O6ScTaZr (P4_2nm) was studied in DFT (r2SCAN), where its static dielectric constant ε0 equals 35.0.
Measurements on PtGe (Pnma) find a volume of 16.08 Å³/atom (diffraction). platinum monogermanide (PtGe) (Imm2) was studied in rev-vdW-DF2, where its volume per atom equals 19.6 Å³/atom.